* In (Im-3m), (111) surface, 5.5 Å thick: GGA-PBE avg. NN distance r_NN 3.192 Å, slab thickness between the outermost nuclei 3.206 Å, minimum interatomic distance 3.114 Å
* rock-salt ZrC (Fm-3m): GGA-PBE E_form -0.93 eV/atom; vs experiment: formation enthalpy = -44.1 kcal/mol, or -0.956 eV/atom (298 K)
* Ag2CuAl (Cm), (010) surface, 7.4 Å thick: DFT-LDA (remark: doubtful: it includes the strain energy of another functional's geometry) E_surf 1.72 J/m^2
* B1 HfC, (001) surface, 16.3 Å thick: PET-OMat-S (machine-learned potential) E_surf 1.72 J/m^2; vs experiment: HfC (phase not stated): mean surface energy = 1.825 J/m² (1773 K, multiphase equilibrium)
* LaYTa2O8 (P2): MACE-MPA-0 (machine-learned potential) volume 13.4 Å3/atom
* WMo3S3Te5 (Cm), neutral Mo vacancy (site 3 of 3), 24-atom cell, from the pure elements: r2SCAN+rVV10 formation energy E_f 4.79 eV
* gamma-Ge3N4 (Fd-3m), V substituting for Ge (4-fold site), 1 in 12: DFT-LDA substitution energy -0.52 eV
* HgSnN2 (P3m1), (11-20) surface, 7.1 Å thick: DFT-LDA IP 5.76 eV
* Al4PSb2As (Pmm2): r2SCAN meta-GGA volume 25.4 Å3/atom
* SiGe (Pmma), (001) surface, 5.6 Å film with H-terminated surfaces: GGA-PBE slab thickness between the outermost non-H nuclei 4.069 Å, minimum pair distance r_min (H atoms omitted) 2.387 Å
* NbMo (Cmmm), (100) surface, 9.7 Å thick: GGA-PBE avg. NN distance r_NN 2.706 Å, slab thickness between the outermost nuclei 7.988 Å, minimum interatomic distance 2.644 Å
* polar orthorhombic HfO2 (Pca2_1), point defect V_O (q = 0) (4-fold site), 24-atom supercell, O-rich conditions: MACE-MPA-0 (machine-learned potential) formation energy E_f 6.40 eV
* B1 LaSe, (001) surface, 18.3 Å thick: BLYP (remark: doubtful: it includes the strain energy of another functional's geometry) E_surf 0.36 J/m^2
* ilmenite-type CoTiO3, (0001) surface, 13.8 Å thick: WC density of states within about 0.2 eV of the Fermi energy 0.644 states/eV per atom, degree of spin polarisation around E_F -100 %, maximum local spin moment 2.501 Bohr magnetons
* Li6CdZn (R-3m), point defect Mn_Li (next to 1 Cd, 10 Li and 3 Zn), 1 of 24 replaced: PET-OMat-S (machine-learned potential) substitution energy 0.74 eV
* SnSi2Ge3 (I-4m2): GGA-PBEsol θ_D from elastic constants 363.3 K
* KO3Cl, (010)-oriented slab, thickness ~8 Å, Se replacing the outermost O atoms: HSE06@PBE computed E_gap 3.53 eV
* tetragonal SiS2 (I-42d): r2SCAN meta-GGA volume 22.4 Å3/atom; vs experiment: volume = 21.34 Å³/atom (diffraction)
* AuCu3-type LuGa3, (111) surface, 4.8 Å thick: r2SCAN meta-GGA (remark: doubtful) density of states within about 0.2 eV of the Fermi energy 0.543 states/eV per atom
* La3LuO6 (Cm), point defect V_La (q = 0) (site 3 of 3), simulation box of 30 atoms: DFT-LDA mean outward relaxation of the nearest neighbours around the defect 0.153 Å, maximum host-atom displacement 0.589 Å
* HfZrSnSe6, point defect V_Hf (q = 0) in a sheet, 36 atoms per supercell, pure elements as reference: r2SCAN meta-GGA (remark: doubtful: it includes the strain energy of another functional's geometry) formation energy E_f 8.00 eV
* BiSb3SeTe5 (Cm), point defect H_i (q = 0), 30 atoms per supercell, pure elements as reference: PBE+D3(BJ) (remark: doubtful) formation energy E_f 1.07 eV
* Pt6Ge2Si (P-6): GGA-PBE (remark: doubtful: it includes the strain energy of another functional's geometry) E_form -0.41 eV/atom
* NiSe (P4/nmm), two-dimensional structure, 3 monolayers: DFT-LDA computed E_gap 0.00 eV